When Co [Fm-3m] is calculated with r²SCAN, the cell volume per atom is 10.8 Å³/atom. Experiment gives it a volume of 11.13 Å³/atom (diffraction). When Pd7Pb [Fm-3m] (at 4 GPa) is calculated with BEEF-vdW, the cell volume per atom is 16.3 Å³/atom. We ran PET-MAD-S 1.6+D3(BJ) (machine-learned potential) on Zr2HfSe6 [#163] ((0001) biaxial strain, ε = +2%) and found that its cell volume per atom is 26.0 Å³/atom. When UNaS4 [#166] is calculated with GGA-PBEsol, the cell volume per atom is 21.9 Å³/atom. When HgS (mercury sulfide) [#160] is calculated with GGA-PBEsol, the cell volume per atom is 25.5 Å³/atom. In the lab, HgS (F-43m) shows a volume of 25.05 Å³/atom (diffraction). When Zn2Si2PSb2As [C2] (+4.5% biaxial strain in the (001) plane) is calculated with HSE, the cell volume per atom is 25.1 Å³/atom. We ran r2SCAN+SOC on CdAg4Sc5 [#123] and found that its cell volume per atom is 20.3 Å³/atom. We ran r2SCAN+D3(BJ) on Bi2OS2 [#129] (under an applied pressure of 2 GPa) and found that its cell volume per atom is 21.1 Å³/atom. When InHfTi2N4 [P2/m] is calculated with PET-OMat-S (machine-learned potential), the cell volume per atom is 11.0 Å³/atom. When Ga2In4PdLa [#123] is calculated with SevenNet-0 (machine-learned potential), the cell volume per atom is 23.6 Å³/atom. When Cu3Ir [#12] ((001) biaxial strain, ε = -1%) is calculated with r²SCAN, the cell volume per atom is 12.3 Å³/atom. When GaInCuAgSe4 [#82] ((100) biaxial strain, ε = +2%) is calculated with PET-OMat-S (machine-learned potential), the cell volume per atom is 25.9 Å³/atom. We ran r²SCAN on ordered Pt2AgSe1.5S1.5 [#156] and found that its cell volume per atom is 19.7 Å³/atom. We ran r²SCAN on Ni3Ag6Sn2Bi [P3m1] and found that its cell volume per atom is 17.6 Å³/atom. We ran GGA-PBEsol on Mn2B (dimanganese boride) [#70] and found that its cell volume per atom is 8.5 Å³/atom. Experimentally, Mn2B (I4/mcm) has a volume of 9.29 Å³/atom (diffraction). When NpOSe [#129] (uniaxial strain ε = +0.8% along [100]) is calculated with GGA-PBEsol, the cell volume per atom is 16.7 Å³/atom. When unstrained NpOSe (P4/nmm) is measured, the volume is 17.31 Å³/atom (100 K, diffraction). We ran r²SCAN on Ni2RhW [#139] and found that its cell volume per atom is 12.5 Å³/atom. When TiSn2O4 [#135] ((001) biaxial strain, ε = +3%) is calculated with PET-OMat-S (machine-learned potential), the cell volume per atom is 16.7 Å³/atom. When ZnPt6Mn [#123] is calculated with r²SCAN, the cell volume per atom is 14.9 Å³/atom. When Mg2Cd5Te7 [#160] (uniaxial strain ε = -1.6% along [0001]) is calculated with r²SCAN, the cell volume per atom is 34.6 Å³/atom. We ran r²SCAN on Co2RuW2Si4 [#156] and found that its cell volume per atom is 14.4 Å³/atom. When ordered W0.75Mo0.25SeTe [#6] ((001) biaxial strain, ε = -3%) is calculated with r2SCAN+D3(BJ), the cell volume per atom is 23.2 Å³/atom. When Zn4AgLi3Pd4Ba4 [#160] is calculated with PET-OMat-S (machine-learned potential), the cell volume per atom is 25.3 Å³/atom. When ordered LiGa1.5Al0.5In [#71] is calculated with HSE, the cell volume per atom is 18.8 Å³/atom.